Simulation summary

With HISS, we obtain for orthorhombic Cu1 Fe1 Si1 (space group Cmcm) (8 GPa) a net spin moment of 0.0 Bohr magnetons per atom.

With PET-MAD-S 1.6 (machine-learned potential), we obtain for ZrPo (space group P63/mmc) a bulk modulus of 78 GPa.

With EAM (force field), we obtain for orthorhombic Co3 Fe1 Ni4 (space group Immm) a modulus of rigidity (Hill average) of 68.63 GPa, a Hill Young's modulus E_H of 181.6 GPa, a Hill-averaged Poisson ratio of 0.323, a polycrystalline P-wave velocity of 5.473 km/s, a transverse elastic wave velocity in the polycrystal of 2.799 km/s and a Debye temperature (elastic) of 418.8 K.

With HSE06 hybrid DFT, we obtain for tetragonal Al5 Sr2 Zn3 (space group P-4m2) (remark: doubtful: it includes the strain energy of another functional's geometry) a formation energy from the elements of -0.3 eV atom⁻¹.

Calculations on tetragonal As1 F5 Fr2 O1 (space group I4mm) with r²SCAN+D3(BJ) yield an electron effective mass m* of 0.66 m0.

With r²SCAN+rVV10, we obtain for PtZrSnSe6 (space group P-31m) a volume of 25 A^3/atom.

With rMS-RPBEl, we obtain for cubic Ge1 Re1 (space group P2_13) an electronic density of states near the Fermi level (within about 0.2 eV) of 0.701 states/eV per atom.

With r2SCAN meta-GGA, we obtain for monoclinic gallium(III) arsenate (space group P2_1/c) a transverse elastic wave velocity in the polycrystal of 4.650 km/s and a Debye temperature (elastic) of 725.6 K.

With DFT (PBEsol), we obtain for rhombohedral Ag3 Sn4 (space group R-3m) a density ρ of 8.528 g/cm³, a mean NN distance of 2.910 angstrom, an a-axis lattice constant of 3.283 angstrom, a cell length c of 49.98 angstrom and an average nearest-neighbor distance at the 12-coordinate Sn site of 3.219 angstrom.

With r2SCAN meta-GGA, we obtain for tetragonal As4 Ca1 Ir4 La1 (space group P4/mmm) (+4.5% (001) biaxial strain) a strain along the (001) plane normal of -5.886 %.

With r2SCAN meta-GGA, we obtain for Na2SiS3 (space group Cmc21) a harmonic mean of the directional hole effective masses of 1.296 m0.

Calculations on Ni6Ge2Si (space group P-62m) with PET-OMat-S (machine-learned potential) yield a bulk modulus of 144 GPa.

Calculations on monoclinic Ga2 Mg1 Te4 (space group C2) with r2SCAN meta-GGA yield a 50th-percentile optical transition energy of 4.557 eV and an energy relative to the ordered I-42m structure of -20.45 meV atom⁻¹.

With DFT-LDA, we obtain for AgPAsN (space group C2) (C2 order with 36% unlike pairs) (remark: doubtful: it includes the strain energy of another functional's geometry) an energy relative to the ordered I212121 structure of 68.34 meV atom⁻¹.

Calculations on triclinic Br4 C4 S3 (space group P-1) with HISS+SOC yield an electron effective mass m* of 1.61 m0.

With r²SCAN+D3(BJ), we obtain for triclinic C5H9NO3S (space group P1) (4.5 GPa) (remark: doubtful: two programs disagree under rVV10) a minimum distance from O to its nearest neighbors of 1.067 angstrom.

With HSE12, we obtain for Fr2AgCl6 (space group Fm-3m) (at 6 GPa) a calculated energy gap of 0.0 eV.

With HSE06 hybrid DFT, we obtain for triclinic Ba1 Ca1 Pb1 Se4 Sr1 (space group P-1) (ordered P-1 structure) an energy relative to the ordered P2/m structure of -11.88 meV atom⁻¹.

With DFT-LDA, we obtain for cubic Hg4 N12 O1 P6 (space group I-43m) a lowest zone-center optical phonon frequency (negative if imaginary) of 58.29 1/cm.

With DFT (PBEsol), we obtain for orthorhombic Ta3 Ti2 W3 (space group Immm) a volume of 16 A^3/atom.

With PET-OMat-S (machine-learned potential), we obtain for tetragonal Ag1 In3 Nd1 (space group I4mm) a modulus of rigidity (Hill average) of 20.32 GPa, a Hill Young's modulus E_H of 54.74 GPa, a C11 of 75.13 GPa, a C12 of 48.26 GPa, a C13 of 49.45 GPa and a C33 of 95.46 GPa.

With r2SCAN meta-GGA, we obtain for monoclinic O8 Si3 Ti1 (space group P2/m) ((001)-plane biaxial strain: +1.5%, cell clamped out of plane) a harmonic mean of the directional hole effective masses of 1.542 m0, a ΔE vs. the undeformed cell of 7.659 meV atom⁻¹ and a half-trace of the in-plane stress tensor (compression negative) of 10.09 GPa.

Calculations on Ta3Nb7 (space group C2/m) (+1% biaxial strain in the (010) plane, other dimensions held) with r2SCAN meta-GGA yield an electronic density of states near the Fermi level (within about 0.2 eV) of 1.390 states/eV per atom, a ΔE vs. the undeformed cell of 4.400 meV atom⁻¹ and a half-trace of the in-plane stress tensor (compression negative) of 3.740 GPa.

Calculations on rhombohedral Ag2 Cl6 Li1 P1 (space group R3) ((0001)-plane biaxial strain: -3%, cell clamped out of plane) with PBEsol+D3 yield a calculated energy gap of 2.9 eV.

With r2SCAN meta-GGA, we obtain for trigonal zinc monoxide (space group P3m1) an a-axis lattice constant of 3.231 angstrom, a cell length c of 13.14 angstrom, a density ρ of 5.688 g/cm³, a mean NN distance of 1.975 angstrom, a minimum distance from O to its nearest neighbors of 1.973 angstrom and a largest O–ligand distance in the first coordination shell of 1.978 angstrom. Experimentally, ZnO (P63mc) has a density of 5.61 g/cm³ (bulk).

With HSE06 hybrid DFT, we obtain for rhombohedral potassium hexafluorophosphate (space group R-3) (under +5.4% shear between [0001] and [11-20]) a calculated energy gap of 9.7 eV.

Calculations on an isolated sheet of zirconium nitride iodide with DFT (PBEsol) yield a CBM depth below vacuum of 4.0 eV.

Calculations on monoclinic Cu1 Pd1 Rh6 (space group C2/m) (+0.75% (001) biaxial strain) with DFT (PBEsol) yield a volume of 14 A^3/atom.

With PBEsol+U, we obtain for HoFe3Cu2 (space group P6/mmm) a net spin moment of 1.6 Bohr magnetons per atom.

Calculations on rhombohedral rubidium iodide (space group R3m) with HISS yield a calculated direct band gap of 5.041 eV and a harmonic mean of the directional hole effective masses of 1.362 m0. In experiments on RbI (rocksalt, Fm-3m), the band gap is 6.1 eV.

Calculations on B11 TiAu (-1.5% (110) biaxial strain) with TM yield an electronic density of states near the Fermi level (within about 0.2 eV) of 0.507 states/eV per atom, an average v_F of 4.034 10⁵ m/s, a ΔE vs. the undeformed cell of 9.222 meV atom⁻¹ and a half-trace of the in-plane stress tensor (compression negative) of -5.657 GPa.

With HSE06 hybrid DFT, we obtain for orthorhombic ordered Sc0.5In0.25Ga0.25N (space group Ima2) (2.5 GPa) an a-axis lattice constant of 6.729 angstrom, a unit-cell edge length b of 6.751 angstrom, a cell length c of 9.645 angstrom, a density ρ of 5.010 g/cm³, a mean NN distance of 2.024 angstrom and a minimum distance from Ga to its nearest neighbors of 1.970 angstrom.